First-principles data

Cd4HgSe5 [I4/mmm]; r2SCAN; E_f -0.53 eV/atom
NiTi4InSe8 [#216], on the lattice of InCr4NiSe8; HSE06; magnetization M 0.14 μB per atom
AgPd8 [#139], +3.6% biaxial strain in the (001) plane; r2SCAN; cell volume per atom 15.4 Å³ per atom
Mg3Hg2SnSe6 [#5]; PBEsol; cell volume per atom 22.3 Å³ per atom
Fe6Co [#166]; r2SCAN (remark: doubtful: it includes the strain energy of another functional's geometry); E_f 0.71 eV/atom
Cd2Mg6S5Te3 [P3m1], -0.5% biaxial strain in the (0001) plane; r2SCAN; computed lowest direct band-gap energy E_dir 0.950 eV
TiMg2O4 [#74], -0.8% biaxial strain in the (010) plane; r2SCAN0; computed E_g 6.21 eV
FeB [Pnma], spins ferromagnetic; LDA (VWN); average DOS within approximately ±0.2 eV of the Fermi level 0.820 states/eV per atom; degree of spin polarisation around E_F -78.27 %; maximum local spin moment 1.124 μB; vs experiment: FeB (Pnma): ordered moment = 1.1 μB (for Fe, 4 K, magnetisation)
V2TiHfGe2 [#63]; LDA (remark: doubtful: it includes the strain energy of another functional's geometry); relative energy E_rel (reference: I4mm ordering) 1.763 meV/atom
Cu2InYO2Se2 [#99]; LAK; average DOS within approximately ±0.2 eV of the Fermi level 0.171 states/eV per atom
C6H8O4 [#1], at 4 GPa; r2SCAN (remark: doubtful: the cell's symmetry or starting geometry may have kept it from a lower structure); effective mass of electrons 2.36 m0
WPd3SSe4 [#156]; rev-vdW-DF2; cell volume per atom 19.9 Å³ per atom
GaY3Se2 [#15]; r2SCAN; crystallographic density D_x 5.535 g/cc; mean NN distance 2.892 Å; length of lattice vector a 7.203 Å; unit-cell parameter b 12.36 Å; unit-cell edge length c 7.079 Å; β (conventional cell) 109.7 deg
PbZnSSe [#160]; PBEsol; crystallographic density D_x 7.263 g/cc; mean NN distance 2.662 Å; length of lattice vector a 3.888 Å; average distance from the Zn site to its 6 nearest neighbors 2.644 Å
Co6FeMn [#65]; PBEsol (remark: doubtful); magnetization M 0.92 μB per atom
K2NiF4-type Ca2GeO4, +1.5% uniaxial strain along [110]; LC-ωPBE; computed E_g 10.57 eV
TiTa2SiC4 [#156]; r2SCAN; single-crystal elastic constant C33 260.2 GPa; single-crystal elastic constant C44 61.88 GPa; Poisson's ratio ν_H in the Hill approximation 0.345; v_L (polycrystal) 6.135 km s⁻¹; isotropic aggregate V_S 2.982 km s⁻¹; elastic Debye temperature θ_D 425.6 K
AgEuTeF [#129], -3% uniaxial strain along [110]; MACE-MPA-0 (machine-learned potential); elastic strain energy 3.997 meV/atom; σ (uniaxial, tension positive) -1.909 GPa
Rh12V3Ti [#229]; PET-MAD-S 1.6 (machine-learned potential); E_f -0.49 eV/atom
K2TeBrCl5 [I4mm]; G0W0+BSE; electron–hole binding energy of the lowest direct excitonic state 0.743 eV; E_X (lowest bright state) 3.542 eV; index of refraction at 589 nm (excitons included) 1.994
Bi2MgO6 [#12]; r2SCAN; crystallographic density D_x 7.265 g/cc; mean NN distance 2.022 Å; length of lattice vector a 10.50 Å; unit-cell parameter b 4.000 Å; unit-cell edge length c 6.648 Å; β (conventional cell) 118.2 deg
Sc4S2SeTe3 [#44]; MACE-MPA-0 (machine-learned potential); cell volume per atom 24.3 Å³ per atom
Ga2CuHf [#63]; PBEsol; compression modulus 132 GPa
Al4Nb2Y [#139]; LDA+U; cell volume per atom 17.9 Å³ per atom